{"compound": "BCu2GaS4", "space_group": "I-4, no. 82", "system": "uniaxial strain ε = +3% along [100]", "method": "PBEsol", "remark": "without LO-TO splitting", "highest-frequency Γ mode without LO–TO splitting [1/cm]": 609}
{"compound": "As2EuMg2", "space_group": "P-3m1, no. 164", "system": "(0001) plane strained biaxially by -1%", "method": "HSE06", "remark": "without LO-TO splitting", "highest-frequency Γ mode without LO–TO splitting [1/cm]": 280}
{"compound": "Cs2PbSSe3Zn2", "space_group": "Cm, no. 8", "method": "PET-OMat-S (machine-learned potential)", "remark": "without LO-TO splitting", "highest-frequency Γ mode without LO–TO splitting [1/cm]": 232}
{"compound": "AlTi3Zn2", "space_group": "Cmmm, no. 65", "method": "MACE-MPA-0 (machine-learned potential)", "remark": "without LO-TO splitting", "highest-frequency Γ mode without LO–TO splitting [1/cm]": 306}
{"compound": "GaMn3", "space_group": "Fm-3m, no. 225", "method": "HSE06", "remark": "not the ground state; without LO-TO splitting", "highest-frequency Γ mode without LO–TO splitting [1/cm]": 225}
{"compound": "F6NiZr", "space_group": "R-3, no. 148", "method": "SevenNet-l3i5 (machine-learned potential)", "remark": "doubtful; without LO-TO splitting", "highest-frequency Γ mode without LO–TO splitting [1/cm]": 622}
{"compound": "CsP2RbZn2", "space_group": "P-3m1, no. 164", "method": "PBEsol", "remark": "without LO-TO splitting", "highest-frequency Γ mode without LO–TO splitting [1/cm]": 319}
{"compound": "Mg3Hf4Zr2", "space_group": "P-1", "system": "at 3 GPa", "method": "PET-MAD-S 1.6 (machine-learned potential)", "remark": "without LO-TO splitting", "highest-frequency Γ mode without LO–TO splitting [1/cm]": 246}
{"compound": "zinc(II) selenide (ZnSe)", "space_group": "P3m1, no. 156", "lab value": "ZnSe (zinc blende, F-43m): highest zone-centre phonon 205 cm⁻¹ (powder, 300 K, Raman scattering)", "method": "CHGNet 0.3.0+D3(BJ) (machine-learned potential)", "remark": "without LO-TO splitting", "highest-frequency Γ mode without LO–TO splitting [1/cm]": 205}
{"compound": "Cd5SnS4Se2", "space_group": "P-3m1", "method": "PBEsol", "remark": "without LO-TO splitting", "highest-frequency Γ mode without LO–TO splitting [1/cm]": 250}
{"compound": "Ge4Sn2S4TeSe", "space_group": "Cm", "system": "-1% biaxial strain in the (001) plane", "method": "PBEsol", "remark": "without LO-TO splitting", "highest-frequency Γ mode without LO–TO splitting [1/cm]": 248}
{"compound": "Cd5OSe4", "space_group": "I-4m2", "method": "PBEsol", "remark": "without LO-TO splitting", "highest-frequency Γ mode without LO–TO splitting [1/cm]": 340}
{"compound": "ordered Ge0.25Si0.75", "space_group": "P2/m, no. 10", "system": "(010) plane strained biaxially by -1.5%", "lab value": "Ge0.25Si0.75 (diamond-type random alloy, Fd-3m): highest zone-centre phonon 502 cm⁻¹ (film, 300 K, Raman scattering)", "method": "LDA", "remark": "without LO-TO splitting", "highest-frequency Γ mode without LO–TO splitting [1/cm]": 513}
{"compound": "Ag2ZrCl6", "space_group": "R-3", "system": "+2% biaxial strain in the (0001) plane", "method": "HSE06+D3(BJ)", "remark": "without LO-TO splitting", "highest-frequency Γ mode without LO–TO splitting [1/cm]": 330}
{"compound": "AlBCd4Ir4", "space_group": "C2/m, no. 12", "system": "keeping the Ir4In4AlB lattice", "method": "PET-OMAD-S (machine-learned potential)", "remark": "without LO-TO splitting", "highest-frequency Γ mode without LO–TO splitting [1/cm]": 644}
{"compound": "LiCaCoH6", "space_group": "F-43m", "system": "+2% biaxial strain in the (110) plane, other dimensions held", "method": "r²SCAN", "remark": "without LO-TO splitting", "highest-frequency Γ mode without LO–TO splitting [1/cm]": 1888}
{"compound": "F6LiRhSr", "space_group": "P312, no. 149", "method": "PBEsol", "remark": "without LO-TO splitting", "highest-frequency Γ mode without LO–TO splitting [1/cm]": 543}
{"compound": "indium sesquioxide (In2O3)", "space_group": "Pbcn, no. 60", "system": "(010) plane strained biaxially by -1.5%", "lab value": "In2O3 (Ia-3): highest zone-centre phonon 636 cm⁻¹ (at 10 K, by Raman spectroscopy, on a single crystal)", "method": "PBE0-1/3", "remark": "without LO-TO splitting", "highest-frequency Γ mode without LO–TO splitting [1/cm]": 661}
{"compound": "CuP2Si", "space_group": "I-42d, no. 122", "method": "r²SCAN", "remark": "without LO-TO splitting", "highest-frequency Γ mode without LO–TO splitting [1/cm]": 466}
{"compound": "Ti4C5", "space_group": "I4/m", "method": "r²SCAN", "remark": "without LO-TO splitting", "highest-frequency Γ mode without LO–TO splitting [1/cm]": 615}
{"compound": "PbSr2Te4Zn", "space_group": "P2/m, no. 10", "method": "PBEsol", "remark": "without LO-TO splitting", "highest-frequency Γ mode without LO–TO splitting [1/cm]": 145}
{"compound": "Hf3IrZr2", "space_group": "R-3m, no. 166", "method": "PBEsol", "remark": "without LO-TO splitting", "highest-frequency Γ mode without LO–TO splitting [1/cm]": 218}
{"compound": "As4B4InN", "space_group": "R3m, no. 160", "system": "(10-10) plane strained biaxially by +1.2%", "method": "r²SCAN", "remark": "without LO-TO splitting", "highest-frequency Γ mode without LO–TO splitting [1/cm]": 922}
{"compound": "Ni4Pt", "space_group": "I4/m, no. 87", "system": "uniaxial strain ε = -1.5% along [110]", "method": "r²SCAN", "remark": "without LO-TO splitting", "highest-frequency Γ mode without LO–TO splitting [1/cm]": 262}